DFT results

Compound  Space group  Case  Theory  Remark  Result  experiment
La2Y2Hf3  #38  -  r2SCAN+SOC  -  density of states within about 0.4 eV of the Fermi level 1.335 states/eV per atom  -
Ba2GaSnAs  #11  (010) surface plane, 6.9-Å-thick slab  r²SCAN  -  surface energy 0.69 J/m²  -
ordered Cs0.5K0.5NaTe  #164  (11-20) surface plane, 10.7-Å-thick slab  MS-PBEl  -  theoretical smallest direct gap 2.310 eV  -
Ru7Ir3  #187  Fe incorporated on the Ru sublattice (site 4 of 4), Fe doping level: 14.3%  GGA-PBEsol  -  density of states within about 0.4 eV of the Fermi level 0.952 states/eV per atom; spin polarisation near the Fermi level 4.63 %; net spin moment of the cell 1.366 μB; largest spin moment on one atom 1.585 μB  -
Ta4C2SeS3  Pm  -  r2SCAN+D3(BJ)  -  density 9.440 g/cm³; mean distance to the nearest neighbour 2.339 Å; lattice constant a 5.690 Å; lattice constant b 3.281 Å; lattice constant c 8.902 Å; β of the conventional cell 102.4 °  -
MgGeN2  #122  (110) surface plane, 5.0-Å-thick slab  DFT-LDA  -  electron affinity 3.80 eV  -
HfTiMoNi  #216  (110) surface plane, 6.6-Å-thick slab  r²SCAN  -  mean distance to the nearest neighbour 2.641 Å; distance between the film's outermost nuclei 4.493 Å; shortest distance between two atoms 2.580 Å  -
Sc2Hf3NbN6  #12  C incorporated on the N sublattice (site 1 of 2), sublattice concentration 1/18  r²SCAN  -  substitution energy 1.54 eV  -
Hg3S2Se  #36  (010) surface plane, 7.3-Å-thick slab  HISS+SOC  -  theoretical band gap 1.82 eV  -
Cs2SrSn2S4  #12  (100) surface plane, 7.9-Å-thick slab  GGA-PBEsol  -  electron affinity 3.04 eV  -
AlGaGe2Se2  P2/m  -  r2SCAN+D3(BJ)  -  volume 24.1 Å³ per atom  -
ordered Mg0.5Zn1.5LaAl2  #21  Hg incorporated on the Al sublattice (site 1 of 3), sublattice concentration 1/12  SevenNet-0 (machine-learned potential)  -  substitution energy 0.31 eV  -
ordered Hf0.5Zr0.5MoO5  #2  -  r²SCAN  -  mean electron mass 1.18 electron masses  -
Sn2TiO4  P42/mbc  Ta substituting for Ti, 1 in 4  HSE  doubtful  theoretical widest gap near the Fermi level 0.725 eV  undoped Sn2TiO4 (P42/mbc): band gap = 1.5 eV (powder, surface photovoltage spectroscopy)
Y2Ge5  #59  -  PET-OMat-S (machine-learned potential)  -  energy of formation -0.53 eV per atom  -
Ti4MoIr5  P4/mmm  (110) surface, 8.1 Å film  PET-OMAD-S (machine-learned potential)  -  surface energy 2.54 J/m²  -
1T-ZrTe2  P-3m1  K substituting for Zr, 1 in 9  OFR2  -  density of states within about 0.4 eV of the Fermi level 0.376 states/eV per atom  -
ordered In0.5GaAl0.5O3  #15  (001) surface plane, 10.4-Å-thick slab  r²SCAN  -  ionization potential 6.90 eV  -
rhombohedral silver fulminate (AgNCO)  -  Gd incorporated on the Ag sublattice, Gd doping level: 8.33%  GGA-PBEsol  -  mean distance from the doped site to its 2 nearest neighbours 2.327 Å; change in volume per atom 2.613 %  -
Co4RhNiAl6  Imm2  -  r²SCAN  -  net moment 0.17 μB per atom  -
NbW3Al2N6  R3  -  MACE-MPA-0 (machine-learned potential)  -  energy of formation -0.59 eV per atom  -
Hf2TiNi  P4/mmm  (110) surface, 6.6 Å film  r2SCAN+rVV10  -  work function 4.02 eV  -
BaPdCl4  #60  Sb incorporated on the Pd sublattice, sublattice concentration 1/4  r2SCAN+D3(BJ)-ATM  -  substitution energy -0.03 eV  -
CuAlSeS  #9  -  DFT-LDA  doubtful: it includes the strain energy of another functional's geometry  energy of formation -0.77 eV per atom  -